First-principles data

## L12 Zn3Nb (No. 221)
DFT-PBE results
volume: 15.1 Å3/atom
experiment: volume 15.22 Å³/atom (diffraction)

## cubic GaY3P4 (No. 221), on the lattice of Y3InP4
DFT-r2SCAN results
calculated E_gap: 0.00 eV

## AuInO3 (C2/c), -3% biaxial strain in the (010) plane, other dimensions held
DFT-PBE results
shortest In nearest-neighbour distance: 2.157 angstrom
distance from In to its farthest first-shell neighbor: 2.330 angstrom

## RhCo11 (Pmm2)
MACE-MPA-0 (machine-learned potential) results
bulk modulus: 202 GPa

## rhombohedral Hg2AsF (No. 160)
PET-MAD-S 1.6 (machine-learned potential) results
single-crystal elastic constant C11: 69.47 GPa
single-crystal elastic constant C12: 64.37 GPa
single-crystal elastic constant C13: 19.82 GPa
single-crystal elastic constant C33: 33.44 GPa
single-crystal elastic constant C44: 6.61 GPa

## rhombohedral Au3K3Sb2 (No. 166), +1.5% uniaxial strain along [0001], other dimensions held
PET-OMat-S (machine-learned potential) results
lowest zone-center optical phonon frequency (negative if imaginary): 23.58 cm^-1

## tetragonal RuTiSrBaO6 (No. 99), -2.25% biaxial strain in the (110) plane
LAK results
remark: doubtful
spin polarisation near the Fermi level: -91.69 %
maximum site-projected spin moment: 1.401 μB

## monoclinic Mg3Al3InSc2O12 (No. 8), +1.5% biaxial strain in the (001) plane
DFT-PBEsol results
strain energy: 4.076 meV atom⁻¹
⟨σ∥⟩ (tension positive): 4.126 GPa

## tetragonal Al12MoWTi2 (No. 139)
DFT-PBE results
calculated E_gap: 0.00 eV

## tetragonal Bi2MnCd (No. 129)
PET-OMat-S (machine-learned potential) results
remark: not the ground state
formation energy from the elements: 0.25 eV per atom

## tetragonal ordered Hf0.8Zr0.2C (No. 139), -0.75% biaxial strain in the (001) plane
DFT-PBE results
volume: 12.5 Å3/atom

## cubic Ti4Cu3O12 (No. 204), on the lattice of Cu3Sn4O12
WC results
density of states within about 0.4 eV of the Fermi energy: 0.365 states/eV per atom